## wurtzite ZnO (P63mc), (10-10) surface, 8.5 Å film
PBEsol results
E_vac − E_VBM: 5.97 eV
experiment: ionisation energy 7.82 eV ((10-10) face)

## monoclinic TiSnSe4 (C2/m)
PBE+D3(BJ) results
avg. interlayer spacing: 5.801 Å

## monoclinic NbVO5 (Cm), (010)-oriented surface, 3.7 Å film
HSE06 results
conduction band minimum below the vacuum level: 4.10 eV

## tetragonal Sc2Hf2CuAg3 (I4mm)
revPBE results
electronic DOS in a window of about ±0.4 eV centered on the Fermi energy: 1.048 states/eV per atom

## BN (F-43m), (110) surface, 7.7 Å film
revTPSS results
conduction band minimum below the vacuum level: 4.07 eV
experiment: BN (cubic, F-43m): electron affinity -0.3 eV

## trigonal In4GaAlAs6 (P3m1), tin-for-indium substitution (site 3 of 4), 1 in 12
rSCAN results
remark: doubtful: it includes the strain energy of another functional's geometry
substitution energy E_sub: 1.09 eV

## tetragonal CuCo2S4 (I4_1/amd), silver-for-copper substitution, 1 in 4
r2SCAN results
substitution energy E_sub: 0.93 eV

## monoclinic Zr4CN3 (C2/m), sulfur-for-nitrogen substitution (site 2 of 2), 16.7% S
r2SCAN results
a: 12.60 Å
lattice parameter b: 3.273 Å
cell parameter along the c axis: 5.655 Å
⟨d⟩ from the doped site to its 6 NNs: 2.485 Å
ΔV_atom/V_atom: 5.754 %

## tetragonal Ta3Nb2C5 (I4/mmm)
r2SCAN results
remark: doubtful
electronic DOS in a window of about ±0.4 eV centered on the Fermi energy: 0.324 states/eV per atom

## trigonal In2CS (P3m1), (11-20)-oriented surface, 5.7 Å film
LDA results
conduction band minimum below the vacuum level: 4.95 eV

## hexagonal MoRu5 (P-6m2)
PBE results
electronic DOS in a window of about ±0.4 eV centered on the Fermi energy: 0.869 states/eV per atom

## ZrSe2 (P21/c), (100) surface, 19.2 Å film
HSE06 results
calculated lowest direct band-gap energy E_dir: 0.914 eV
experiment: bulk ZrSe2 (P-3m1): smallest direct gap 1.61 eV

## rhombohedral In2SbBi (R3m), (11-20)-oriented surface, 9.5 Å film
PBE results
calculated band gap Eg: 0.40 eV

## orthorhombic Sc3In2N5 (Immm), (010)-oriented surface, 4.5 Å film
r2SCAN results
calculated lowest direct band-gap energy E_dir: 1.813 eV

## orthorhombic TaNbN2 (Imm2), (100)-oriented surface, 5.9 Å film
PBE results
specific surface energy: 2.90 J m-2

## trigonal InGaSe2 (P-3m1), two-dimensional crystal, 3 layers
PBE+D3(BJ) results
mean nearest-neighbour (NN) spacing: 2.572 Å
thickness between the outermost atoms: 21.54 Å
avg. interlayer spacing: 8.204 Å